GGA-PBE gives a sheet of MgO an IP of 4.9 eV.
MACE-MPA-0 (machine-learned potential) gives a sheet of SnSSe (+1.2% biaxial strain in its plane) a frequency of the lowest Γ-point optical mode (negative values denote imaginary frequencies) of 134.8 cm-1.
r²SCAN gives ScGaO3 in Pm-3m an effective mass of electrons of 0.73 mₑ.
DFT-LDA predicts that alpha-MnTe in P63/mmc (-1% biaxial strain in the (0001) plane) has a magnetization M of 0.0 μB/atom.
PET-MAD-S 1.6 (machine-learned potential) predicts that MgInGa in I-4m2 has a frequency of the lowest Γ-point optical mode (negative values denote imaginary frequencies) of 69.26 cm-1.
MACE-MPA-0+D3(BJ) (machine-learned potential) gives InAlPSb in R3m (+2% uniaxial strain along [11-20]) a volume per atom of 27 Å^3/atom.
r²SCAN predicts that Al3As2Sb in I-4m2 (-2% biaxial strain in the (001) plane) has a strain energy of 6.962 meV atom⁻¹ and a mean in-plane stress (negative in compression) of -2.286 GPa.
PBE0@PBE gives La5LuO9 in P3m1 a computed band gap of 6.6 eV.
MACE-MPA-0 (machine-learned potential) predicts that SrZrCO in P3m1 (remark: without LO-TO splitting) has an ω_max(Γ) of 494 cm-1.
GGA-PBE predicts that MgZn3S2Se2 in P3m1 (-1.5% uniaxial strain along [0001]) (remark: without LO-TO splitting) has an ω_max(Γ) of 370 cm-1.
TPSS gives ScInN2 in C2/m (+1.6% uniaxial strain along [001]) a computed Eg (direct) of 1.230 eV.
B3LYP gives Ag2Cu2OS in Cmm2 a computed Eg (direct) of 2.276 eV.
GGA-PBE gives Mn24Co4Al in I-43m a unit-cell parameter a of 8.606 Å.
GGA-PBEsol gives SnGe9Si2 in P3m1 (-2.4% biaxial strain in the (0001) plane) a computed band gap of 0.0 eV.
r²SCAN predicts that AuIn4 in Ccce (+2% biaxial strain in the (010) plane, other dimensions held) has a density of states N(E) averaged over approximately EF ± 0.2 eV of 0.383 states/eV per atom and a mean in-plane stress (negative in compression) of 2.050 GPa.
GGA-PBEsol gives MgCd3Hg3Te7 in R3m (-1% biaxial strain in the (0001) plane) (remark: doubtful: the gap is so narrow that the bands may be crossed or inverted) a computed Eg (direct) of 0.042 eV.
DFT-LDA predicts that NbWO4 in I-4m2 has a unit-cell parameter a of 3.956 Å, a unit cell dimension c of 8.371 Å, a D_calc of 8.640 g/cm³ and an average nearest-neighbour interatomic distance of 1.978 Å.
r2SCAN+rVV10+SOC gives lead metaantimonate (PbSb2O6) in P-31m a harmonic mean of the directional hole effective masses of 0.669 mₑ.
GGA-PBEsol gives HfZrSi2 in P21/c (+3% uniaxial strain along [001]) a volume per atom of 17 Å^3/atom.
revPBE gives RuRh in P3m1 a density of states N(E) averaged over approximately EF ± 0.2 eV of 1.086 states/eV per atom.
HSE06@PBE gives CsLaS2 in R-3m a computed band gap of 3.3 eV.
DFT-LDA gives SnOS in P213 a volume per atom of 16 Å^3/atom.
GGA-PBEsol gives Co2Pt3PdSi3 in Amm2 a computed band gap of 0.0 eV.
PET-OMAD-S (machine-learned potential) gives hafnium titanate (HfTiO4) in I-4m2 (+1% uniaxial strain along [001]) a volume per atom of 13 Å^3/atom.
GGA-PBEsol predicts that B2 TiCu in Pm-3m has a density of states N(E) averaged over approximately EF ± 0.2 eV of 0.893 states/eV per atom, a mean magnitude of the group velocity on the Fermi surface of 2.827 10⁵ m/s, a DOS spin polarization near EF of -4.52 %, a largest local magnetic moment (spin contribution) of 0.574 Bohr magnetons and a relative total energy (P-6m2 phase taken as zero) of -147.5 meV atom⁻¹.
GGA-PBEsol gives 4H-silicon carbide (-2.4% biaxial strain in the (0001) plane) a strain along the (0001) plane normal of 0.518 %.
HSE predicts that Ga2PAs in P3m1 has a computed band gap of 1.5 eV. Experiment gives Ga2PAs (alloy, F-43m) a band gap of 2.0 eV (300 K).
HSE06@PBE predicts that an isolated sheet of molybdenum diselenide (MoSe2) (-0.5% biaxial strain in its plane) has a computed band gap of 2.0 eV.
PW91 predicts that SrPbZr2O6 in P4/mmm has a ΔEf of -3.0 eV per atom.
PW91 predicts that YPbPS in P4/mmm has a ΔEf of -1.1 eV per atom.
GGA-PBEsol predicts that Ga2ScInO6 in R3 (-1% biaxial strain in the (0001) plane) has a volume per atom of 11 Å^3/atom.
GGA-PBE gives Lu4Ni13C4 in Cmmm a magnetization M of 0.0 μB/atom.